Calculated properties

1. Ga₂SiSe (Pna2₁): r²SCAN modulus of elasticity in shear 38 GPa, E-modulus 94 GPa
2. Y3Au7Si4 (C2/m), (112) surface, slab: large: r²SCAN oxygen adsorption energy calculated with the r²SCAN functional -1.29 eV
3. Ba₃SnO₄ (Pmn2₁), H in an interstitial position: derived from HSE06, and from the study of a defect (r²SCAN, against HSE06's band edges) ΔEf(H⁺) for EF at the donor level of hydrogen 0.50 eV
4. TlGe₃SbTe₅ (Cm): r²SCAN+rVV10 density 6.61 g cm⁻³, signed distance to the hull of all other phases (positive above) 41 meV atom⁻¹, atomization energy per atom 3.08 eV/atom
5. AlAsS₃ (C2/m): optB86b-vdW V/N 21 Å^3/atom
6. Ni2PtSi4 (R-3m), (10-14) surface, no spin: r²SCAN E_surf 1.6 J/m^2
7. ordered MgSe₀.₅S₀.₅ (P4̄m2): r²SCAN+rVV10 V/N 24 Å^3/atom
8. Ac₂SnTe (I4₁/amd): r²SCAN V/N 40 Å^3/atom
9. double perovskite Sr2AlTaO6 (Fm-3m): HSE06 electron complexity factor (HSE06) 1.9, HSE06 conduction-band effective mass in the light-mass direction 0.97 m0, HSE06 electron effective mass along the heaviest direction 0.97 m0, min[E_CB2(k) − E_CB1(k)] for k near the CBM (HSE06) 0.00 eV, assured Nv*K* for electrons (HSE06) 1.9, assured electron density-of-states effective mass (HSE06) 1.50 m0
10. Y₂Ru₂Ga (Immm), (001) facet: the study of adsorption in HSE06 (starting from r²SCAN's structures) energy of hydrogen adsorption with the Heyd–Scuseria–Ernzerhof (HSE06) functional -0.683 eV
11. NiPt15Si8 (I-4m2): r²SCAN magnetization M 0.0 μ_B/atom
12. Lu2Ni2Ga (Immm), elements: metals: GGA-PBEsol E_form of the lowest-energy stoichiometric antisite pair 0.85 eV
13. Ba2OTe (P4/nmm): derived from HSE06, and from the study of self-trapping (r²SCAN+rVV10, with the carrier's self-interaction removed), with any spin-orbit correction calculated Eg (incl. any SOC shift) − STH level depth 1.62 eV
14. NdMgGa (P6̄2m), (0001) facet: the study of adsorption in HSE06 (starting from r²SCAN's structures) energy of chlorine adsorption with the Heyd–Scuseria–Ernzerhof (HSE06) functional -3.405 eV
15. CaGa₂Te₄ (I422), (100) facet: r²SCAN+rVV10 ionization energy 5.7 eV
16. SrLaScO₄ (Cmc2₁): HSE06 magnetization M 0.0 μ_B/atom
17. InAlBi2 (I-42d), (110) surface: RPBE (remark: relaxed again to a volume 9% larger than its try's) ΔE_H (RPBE) 0.52 eV
18. α-barium fluorozirconate: r²SCAN+rVV10 V/N 14 Å^3/atom; vs measured: volume = 14.20 Å³/atom (diffraction)
19. α-dicobalt diphosphate (P2₁/c): r²SCAN+U magnetization M 0.0 μ_B/atom
20. TiPtSi (Pnma), (210) surface: r²SCAN work function φ 4.6 eV
21. Al2Te4O11 (P21/c): HSE06 heat of formation -1.6 eV/atom
22. In₅SnSb₃Te (P1), Hg in an interstitial position: the study of a defect (r²SCAN+rVV10, against HSE06's band edges) defect formation energy E_f (EF at midgap, most favorable chemical potentials) 1.34 eV, ΔEf of the interstitial (EF at mid-gap, μ of the pure element) 1.28 eV
23. La₃Pd₇Ge₄ (Immm), (123) facet: r²SCAN (remark: on (123), with the saddle 0.69 eV below the gas) r²SCAN barrier height Eb for dissociative chemisorption of gaseous H₂S 0.00 eV
24. cubic perovskite SrNbO₃ (Pm3̄m): r²SCAN+rVV10 signed distance to the hull of all other phases (positive above) 5 meV atom⁻¹, total density of states (TDOS) at EF 0.24 per eV per atom